Computed values

* Zr2BiNaO6 in R3, sulfur at the oxygen position (4-fold site), 1 in 18: DD-RSH-CAM theoretical widest gap in the density of states around E_F 5.095 eV, theoretical HOMO-LUMO gap 5.095 eV
* Li8TeSe3O16 in P2, neutral vacancy on the lithium sublattice (site 3 of 5), 28-atom cell: HSE (remark: doubtful: the cell, or its vacuum, may be too small for this result) theoretical widest gap in the density of states around E_F 2.794 eV, theoretical HOMO-LUMO gap 2.794 eV, maximum atom-resolved spin moment 0.446 μB
* Ga2CaAs2O7 in R32: r²SCAN formation enthalpy -1.99 eV/atom
* WMoS2Se2 in Pmn21: HSE theoretical widest gap in the density of states around E_F 1.442 eV, theoretical HOMO-LUMO gap 1.442 eV [measured: WMoS2Se2 (alloy, P63/mmc): optical gap 1.74 eV (nanostructure, UV-Vis absorbance)]
* ZnCdSSe in Pm, (010) slab, 14.1 Å film: HSE theoretical bandgap energy 2.57 eV [measured: Cd0.5Zn0.5S0.5Se0.5 (wurtzite, P63mc): band gap 2.45 eV (film, 300 K, optical transmission)]
* GaIn7Se7S in Pm: HSE06+D3(BJ) theoretical widest gap in the density of states around E_F 1.240 eV, theoretical HOMO-LUMO gap 1.240 eV
* Pt4W in I4/m, (110) slab, 8.8 Å film: optB86b-vdW (remark: doubtful: it includes the strain energy of another functional's geometry) surface energy 2.60 J m-2
* MnS6F2 in C2/m, 2D form, 2 layers: HSE06+D3 (remark: not the ground state) ionization energy 6.32 eV
* Zn2CuAg in Imma: SevenNet-0 (machine-learned potential) (remark: doubtful: the cell and its end members may not have kept one structure) energy relative to the composition-weighted average of ZnAg and ZnCu in their Fd-3m forms 16.89 meV/atom
* Zn2SnCaO4 in Pmm2: MACE-MPA-0 (machine-learned potential) formation enthalpy -1.77 eV/atom
* Hf2WIrO8 in Cmm2: optPBE-vdW electronic DOS in a window of about ±0.4 eV centered on the Fermi energy 0.198 states/eV per atom
* Sc2LuRb3Po6 in C2/m: GGA-PBEsol (remark: doubtful: it relaxed to a cell whose proportions differ from the given one's by over 8%) bulk modulus K 28 GPa
* AlIn2N3 in P-3m1, (11-20) slab, 4.7 Å film: HSE E_vac − E_F 4.50 eV
* Bi2Pd3S2 in I2_13, antimony at the bismuth position, 1 in 8: HSE electronic DOS in a window of about ±0.4 eV centered on the Fermi energy 0.200 states/eV per atom
* Ru3Ba4O10 in Cmce: GGA-PBEsol (remark: doubtful) bulk modulus K 113 GPa [measured: bulk modulus 113.3 GPa (X-ray diffraction to 5.4 GPa)]
* AgScBaS2Se in Cmcm, cobalt at the silver position, 1 in 6: vdW-DF2 total magnetization of the cell 2.004 μB, maximum atom-resolved spin moment 1.614 μB